Computed values

Q: What does r²SCAN+rVV10 give for monoclinic C6H16I2N2Pd (#15) (under an applied pressure of 4 GPa)?
A: The unit cell dimension a is 7.484 Å, the lattice parameter b is 14.09 Å, the c lattice constant is 9.678 Å, the mass per unit volume is 3.248 g/cm^3, the mean NN distance is 1.265 Å and the shortest center-to-vertex distance in the Pd coordination polyhedron is 2.101 Å.
Measurements on C6H16I2N2Pd (C2/c) find a = 7.927, b = 14.691, c = 10.531 Å (single crystal, 100 K, single-crystal X-ray diffraction, on the paper's own axes).

Task: estimate the r2SCAN result for monoclinic Ba2 Cu1 Fe1 O4 (#12) (under an applied pressure of 4.5 GPa).
Answer: unit cell dimension a 15.85 Å, lattice parameter b 3.771 Å, c lattice constant 8.738 Å, mass per unit volume 5.825 g/cm^3, mean NN distance 2.005 Å and average of the 7 shortest interatomic distances from the Ba site 2.768 Å

Q: What does PBEsol give for tetragonal Co3 Fe3 Pd2 (#99) (under an applied pressure of 3 GPa)?
A: The unit cell dimension a is 2.762 Å, the c lattice constant is 12.33 Å, the mass per unit volume is 9.838 g/cm^3, the mean NN distance is 2.438 Å, the shortest center-to-vertex distance in the Fe coordination polyhedron is 2.357 Å and the longest Fe–neighbour distance in the first coordination sphere is 2.837 Å.

Q: What does PBEsol give for monoclinic Al1 Cu1 Ga1 Li1 Se4 (#5)?
A: The unit cell dimension a is 7.817 Å, the lattice parameter b is 11.57 Å, the c lattice constant is 5.529 Å, the mass per unit volume is 4.535 g/cm^3 and the mean NN distance is 2.414 Å.

Task: estimate the r2SCAN result for Y2NiZn (P21/m) (+0.8% uniaxial strain along [001]).
Answer: unit cell dimension a 5.810 Å, lattice parameter b 4.383 Å, c lattice constant 7.364 Å, mass per unit volume 5.797 g/cm^3, mean NN distance 2.754 Å and shortest center-to-vertex distance in the Y coordination polyhedron 2.770 Å

Q: What does r2SCAN give for tetragonal Cr7 V1 (#139) (under an applied pressure of 4 GPa)?
A: The unit cell dimension a is 4.002 Å, the c lattice constant is 11.34 Å, the mass per unit volume is 7.585 g/cm^3, the mean NN distance is 2.447 Å, the shortest center-to-vertex distance in the V coordination polyhedron is 2.461 Å and the longest V–neighbour distance in the first coordination sphere is 2.461 Å.

Q: What does HSE06 give for trigonal Mg1 Se2 Te4 Zn5 (#156) (+0.75% strain applied along the [1-100] axis)?
A: The unit cell dimension a is 4.286 Å, the c lattice constant is 21.08 Å, the mass per unit volume is 5.075 g/cm^3, the mean NN distance is 2.584 Å, the shortest center-to-vertex distance in the Te coordination polyhedron is 2.635 Å and the longest Te–neighbour distance in the first coordination sphere is 2.795 Å.

Q: What does r2SCAN give for ScCo2C (P6222) (-1.2% uniaxial strain along [1-100])?
A: The unit cell dimension a is 4.669 Å, the c lattice constant is 7.073 Å, the mass per unit volume is 6.472 g/cm^3, the mean NN distance is 2.044 Å, the shortest center-to-vertex distance in the Sc coordination polyhedron is 2.612 Å and the longest Sc–neighbour distance in the first coordination sphere is 2.866 Å.

Q: What does HSE06 give for ilmenite-type ZnTiO3 (#148) (-0.5% strain applied along the [0001] axis)?
A: The unit cell dimension a is 5.078 Å, the c lattice constant is 13.86 Å, the mass per unit volume is 5.189 g/cm^3, the mean NN distance is 1.900 Å, the shortest center-to-vertex distance in the O coordination polyhedron is 1.867 Å and the longest O–neighbour distance in the first coordination sphere is 2.241 Å.
Measurements on unstrained ZnTiO3 (R-3) find a density of 5.16 g/cm³. Measurements on unstrained ZnTiO3 (ecandrewsite (ilmenite type), R-3) find a = 5.077, c = 13.92 Å (powder).

Q: What does PBEsol give for monoclinic Nb1 O14 Sb3 Sr4 (#8) ((001) biaxial strain, ε = +2%)?
A: The unit cell dimension a is 28.00 Å, the lattice parameter b is 4.034 Å, the c lattice constant is 5.612 Å, the mass per unit volume is 5.411 g/cm^3, the mean NN distance is 2.059 Å and the shortest center-to-vertex distance in the O coordination polyhedron is 1.896 Å.

Q: What does r2SCAN give for hexagonal B3 Ru2 (#194) (under an applied pressure of 5 GPa)?
A: The unit cell dimension a is 2.892 Å, the c lattice constant is 12.73 Å, the mass per unit volume is 8.448 g/cm^3, the mean NN distance is 2.042 Å, the shortest center-to-vertex distance in the Ru coordination polyhedron is 2.173 Å and the longest Ru–neighbour distance in the first coordination sphere is 2.179 Å.
In the lab, B3 Ru2 (hexagonal, P63/mmc) at ambient pressure shows a = 2.905, c = 12.81 Å and a density of 8.32 g/cm³ (theoretical density from lattice).

Task: estimate the PBEsol result for monoclinic Ba1 O3 Sb1 (#12).
Answer: unit cell dimension a 10.33 Å, lattice parameter b 5.959 Å, c lattice constant 6.001 Å, mass per unit volume 6.771 g/cm^3, mean NN distance 2.184 Å and ∠(a, c) of the conventional cell 125.4 degrees

Q: What does HSE06+D3 give for monoclinic I1 O1 Sc1 (#12) ((100) biaxial strain, ε = -3%)?
A: The unit cell dimension a is 20.01 Å, the lattice parameter b is 3.737 Å, the c lattice constant is 6.981 Å, the mass per unit volume is 4.792 g/cm^3, the mean NN distance is 2.380 Å and the shortest center-to-vertex distance in the I coordination polyhedron is 2.880 Å.
In the lab, I1 O1 Sc1 (C2/m) shows a = 19.333, b = 3.861, c = 7.224 Å (on the paper's own axes).

Task: estimate the r2SCAN result for orthorhombic Al3 Ir3 Nb1 Ta2 (#38).
Answer: unit cell dimension a 2.925 Å, lattice parameter b 12.88 Å, c lattice constant 7.442 Å, mass per unit volume 13.18 g/cm^3 and mean NN distance 2.663 Å

Q: What does r2SCAN give for orthorhombic Al1 Lu2 Si2 (#71)?
A: The unit cell dimension a is 3.997 Å, the lattice parameter b is 5.622 Å, the c lattice constant is 8.396 Å, the mass per unit volume is 7.623 g/cm^3 and the mean NN distance is 2.632 Å.
Measurements on Al1 Lu2 Si2 (Immm) find a = 4.001, b = 5.662, c = 8.416 Å (diffraction, on the paper's own axes).

Q: What does r2SCAN give for AuSn4 (I41/a)?
A: The unit cell dimension a is 6.347 Å, the c lattice constant is 13.00 Å, the mass per unit volume is 8.520 g/cm^3 and the mean NN distance is 2.911 Å.
Measurements on AuSn4 (Aea2) find a density of 8.931 g/cm³ (297.8 K, specific gravity of alloy at this composition).